Simulation summary

- triclinic VKOBr$_3$Cl (P1), biaxially strained by +0.75% in the (001) plane: DSH theoretical bandgap energy 3.56 eV
- BaAu2InS4 (I222): HISS theoretical bandgap energy 0.00 eV
- orthorhombic aluminum tetraoxycarbide (Cmc2$_1$), +0.75% [001] uniaxial strain: DD-RSH-CAM theoretical bandgap energy 6.66 eV
- trigonal intermetallic Ba$_2$AlAu (P3m1), same cell size and shape as Ba$_2$MgAu: hybrid DFT (HSE06) theoretical bandgap energy 0.00 eV
- SiGe (P-6m2): DFT (PBEsol) theoretical bandgap energy 0.35 eV [lab value: Si0.5Ge0.5 (alloy, amorphous): optical gap 1.43 eV (film, hydrogenated a-Si,Ge:H, about 50 at.% Ge, magnetron sputtered, Tauc plot)]
- hexagonal silver copper manganese oxide AgCuMn$_2$O$_4$ (P-6m2): hybrid DFT (HSE06) (remark: not the ground state) theoretical bandgap energy 0.00 eV
- rhombohedral barium strontium ruthenium selenide Ba$_2$SrRuSe$_6$ (R-3): HISS theoretical bandgap energy 0.00 eV
- hexagonal zirconium nickel phosphide ZrNi$_6$P$_4$ (P-6m2): PBEsol+DMFT theoretical bandgap energy 0.00 eV
- monoclinic rhodium copper telluride RhCuTe$_4$ (P2/m), [100] axis strained by +1.6%, remaining dimensions unchanged: HSEsol theoretical bandgap energy 0.00 eV
- VRuRhPt (Pmmm): r2SCAN-L theoretical bandgap energy 0.00 eV
- Cs2Li2OIBr (I4mm): DFT (PBEsol) theoretical bandgap energy 1.92 eV
- tetragonal cadmium scandium zirconium oxide CdSc$_2$ZrO (P4/mmm): hybrid DFT (HSE06) theoretical bandgap energy 0.00 eV
- tetragonal intermetallic TiPtCu$_2$ (P4/mmm), same cell size and shape as HfPtCu$_2$: OFR2 theoretical bandgap energy 0.00 eV
- orthorhombic Sb$_2$O$_2$S (Pnnm): DFT (LDA) (remark: doubtful: it relaxed to a cell whose proportions differ from the given one's by over 8%) theoretical bandgap energy 0.08 eV
- tetragonal manganese iron zinc nitride MnFe$_2$ZnN (P4/mmm): hybrid DFT (HSE06) theoretical bandgap energy 0.00 eV
- Bi3AsS3Te3 (Pm): PBEsol0 theoretical bandgap energy 1.24 eV
- trigonal strontium tin tungsten oxide SrSnWO$_6$ (P312): hybrid DFT (HSE06) theoretical bandgap energy 4.12 eV
- trigonal cobalt nickel tungsten phosphide CoNiW$_2$P$_4$ (P-3m1): HISS+SOC theoretical bandgap energy 0.00 eV
- monoclinic PbCd$_2$SrTeSe$_3$ (Pm): evGW0@r2SCAN theoretical bandgap energy 2.18 eV
- CsIS2O (Cm): DD-r2SCANH theoretical bandgap energy 3.13 eV
- RbTl2NbSe4 (I-42m): r2SCANh theoretical bandgap energy 2.83 eV
- tetragonal ScBaSe$_2$F (P4/mmm): WC theoretical bandgap energy 0.79 eV
- monoclinic In$_3$BP$_2$Sb$_2$ (Cm): DFT (LDA) theoretical bandgap energy 0.00 eV
- cubic perovskite strontium ferrate(IV), [001] axis strained by +4.5%, remaining dimensions unchanged: PBEsol+DMFT theoretical bandgap energy 0.00 eV [lab value: SrFeO3 (Pm-3m): band gap 0.0 eV (film, ellipsometry)]